DFT results

Formula, Space group, System, Theory, Volume [Å³/atom], observed
Ga4B3P7, Cm, -, LDA, 15.9, -
ordered Cd0.5Zn0.5O, P3m1, -, PET-OMAD-S (machine-learned potential), 13.8, -
FeB-type YNi, Pnma, -0.8% biaxial strain in the (001) plane, MACE-MPA-0 (machine-learned potential), 20.1, unstrained YNi (Pnma): volume 20.34 Å³/atom (diffraction)
SnGe, P3m1, -, GGA-PBEsol, 28.6, -
ordered Hf0.25Zr0.75O2, P-4m2, -, GGA-PBE, 11.5, -
TiZrS3Se, P3m1, -, PBE+D3(BJ), 21.0, -
anhydrous magnesium chloride (MgCl2), P4_2/mnm, +1% biaxial strain in the (001) plane, PBE+D3, 22.8, unstrained MgCl2 (P-3m1): volume 22.68 Å³/atom (diffraction)
ordered CGe2.5Si2.5, P3m1, -, GFN1-xTB (tight binding), 19.3, -
fcc elemental antimony, -, -, SevenNet-l3i5 (machine-learned potential), 27.4, volume 24.49 Å³/atom (diffraction)
AlZrCN, P4/mmm, +0.75% biaxial strain in the (001) plane, GGA-PBE, 11.4, -
GeSi4, R-3m, -1.5% uniaxial strain along [1-100], GGA-PBE, 20.8, -
wurtzite ZnSe, P63mc, -, PET-MAD-S 1.6+D3(BJ) (machine-learned potential), 22.4, volume 22.39 Å³/atom (diffraction)